DFT results

1. 2H-tantalum(IV) sulfide (P6_3/mmc), +2.4% [1-100] uniaxial strain, lateral dimensions fixed: HSE06+D3(BJ) calculated band-gap energy 0.00 eV
2. Zr2WReS8 (Pmm2), [100], [001] shear strain component = +1.5%: hybrid DFT (HSE06) calculated band-gap energy 0.00 eV
3. Ni3O8 (R-3): HLE17 calculated band-gap energy 0.00 eV
4. TiNiZn5 (P4/mmm), biaxially strained by +2.4% in the (001) plane, cell otherwise fixed: MS1 calculated band-gap energy 0.00 eV
5. KYbO2 (R-3m): DD-RSH-CAM (remark: 4f levels left out) calculated band-gap energy 7.22 eV
6. Li2BeSnSe4 (I-4): GLLB-SC calculated band-gap energy 3.34 eV
7. BaAg2CuF8 (I-4), at p = 5 GPa: DFT (r2SCAN) calculated band-gap energy 0.00 eV
8. Ru2CuAl6 (C2/c): AM05 calculated band-gap energy 0.00 eV
9. Ta5Cu3 (P4/mmm): DFT-PBEsol calculated band-gap energy 0.00 eV
10. anti-K2NiF4-type Ca4Bi2O: TPSSh calculated band-gap energy 1.40 eV
11. In5N3As2 (I4/mmm): LAK calculated band-gap energy 0.00 eV
12. AgCr4MnSe8 (F-43m), ε_biax = -1.6% in the (001) plane: PBEsol+DMFT calculated band-gap energy 0.00 eV
13. TaWC2 (Imm2), on the lattice of TaWN2: DFT (r2SCAN) calculated band-gap energy 0.00 eV
14. Pb4CaTe5 (R-3m): hybrid DFT (HSE06) calculated band-gap energy 1.41 eV
15. WO3 (Pm-3m): MN12-SX calculated band-gap energy 1.97 eV [measured: WO3 (P21/c): band gap = 2.7 eV (n-type)]
16. inverse Heusler Fe2CoSi: optB88-vdW calculated band-gap energy 0.00 eV
17. PbSrBiSbO6 (F-43m): HLE17 calculated band-gap energy 2.10 eV
18. Y5Nb2O12 (C2/m), +1% biaxial strain in the (001) plane: DFT-PBEsol calculated band-gap energy 0.00 eV
19. BeHgZn2S4 (R3m): CAM-B3LYP calculated band-gap energy 5.28 eV
20. AuCl3 (P21/c): HSE06+D3 calculated band-gap energy 2.60 eV
21. Sn2BiAsSe2S3 (Cm): WC calculated band-gap energy 0.00 eV
22. PdNi2AuIn6 (Pm): DFT (r2SCAN) calculated band-gap energy 0.00 eV
23. LaTlSeTe (P-6m2), at the lattice parameters of YTlSeTe: B3LYP calculated band-gap energy 2.27 eV
24. zinc(II) selenide (ZnSe) (R3m): hybrid DFT (HSE06) calculated band-gap energy 2.36 eV [measured: ZnSe (F-43m): band gap = 2.58 eV (298 K, direct)]
25. La2Bi4O9 (C2): DFT (r2SCAN) calculated band-gap energy 1.92 eV
26. Sb8SeS5Te6 (Pm): HSE06+D3(BJ) calculated band-gap energy 0.41 eV
27. MgCdSe2 (P-4m2): rMGGAC calculated band-gap energy 2.81 eV
28. Pd7Ag (Fm-3m): hybrid DFT (HSE06) calculated band-gap energy 0.00 eV
29. 1T-tin(IV) selenide, ε_biax = +0.75% in the (10-10) plane: LDA (VWN) calculated band-gap energy 0.56 eV [measured: unstrained SnSe2 (P-3m1): band gap = 1.23 eV (piezoreflectance and absorption)]
30. ordered Sc2S1.5Te1.5 (Cm): DFT (LDA) calculated band-gap energy 0.23 eV
31. carbon dioxide phase III, biaxially strained by +2.25% in the (010) plane, cell otherwise fixed: HSE06+D3 calculated band-gap energy 8.32 eV
32. plutonium trifluoride (PuF3) (P6_3/mmc), uniaxially strained by +1.6% along [11-20]: hybrid DFT (HSE06) calculated band-gap energy 3.72 eV